Q: What does LDA give for chalcopyrite CuGaS2 (I-42d)?
A: The lattice parameter a is 5.224 Å and the lattice parameter c is 10.385 Å.
When it is measured, a = 5.36 Å (298 K).

Task: estimate the MS2 result for orthopyroxene-type manganese metagermanate.
Answer: enthalpy of formation -1.70 eV per atom

Q: What does LAK give for zinc-blende cadmium selenide?
A: The enthalpy of formation is -0.84 eV per atom.
Experiment gives CdSe (wurtzite, P63mc) a formation enthalpy of -0.75 eV/atom (298 K).

Task: estimate the optB88-vdW result for monoclinic Pb4(BO3)2(SO4) (P21/c, #14).
Answer: lattice parameter a 6.946 Å, b 16.024 Å, lattice parameter c 9.661 Å and β 110.36 °

Task: estimate the HSE06+D3 result for hexagonal Lu5Si3 (P63/mcm, #193).
Answer: enthalpy of formation -0.84 eV per atom

Task: estimate the BLYP result for cubic BZO.
Answer: electronic dielectric constant 4.74
In the lab, it shows an electronic permittivity of 4.

Q: What does PBE0 give for ferroelectric tin hypothiodiphosphate (structure from r2SCAN relaxation) (remark: it relaxed far from the starting structure)?
A: The computed E_gap is 3.48 eV.

Task: estimate the RPBE result for lakargiite (calcium zirconium oxide).
Answer: shear modulus (isotropic average) 83.7 GPa, orientation-averaged Young's modulus 209 GPa, isotropic Poisson's ratio 0.250, elastic stiffness c11 266 GPa, elastic stiffness c12 77.2 GPa and elastic stiffness c13 96.0 GPa
When it is measured, the Young's modulus is 180 GPa (ceramic).

Q: What does HSE06+D3 give for monoclinic cadmium metasilicate (CdSiO3) (P21/c, #14)?
A: The V/N is 12.5 Å^3/atom.
In the lab, it shows a volume of 12.62 Å³/atom (293 K, diffraction).

Q: What does PBEsol-1/2 give for monoclinic calcium metavanadate (CaV2O6) (C2/m, #12) (structure from r2SCAN relaxation)?
A: The computed lowest direct bandgap is 3.85 eV.

Task: estimate the optB88-vdW result for bcc molybdenum.
Answer: elastic stiffness c33 461 GPa, elastic stiffness c44 97.2 GPa and elastic stiffness c66 97.2 GPa
Measurements on it find a C44 of 110 GPa (bcc).

Task: estimate the LAK result for rock-salt YS (Fm-3m).
Answer: lattice parameter a 5.588 Å
As measured, it has a = 5.466 Å (NaCl type).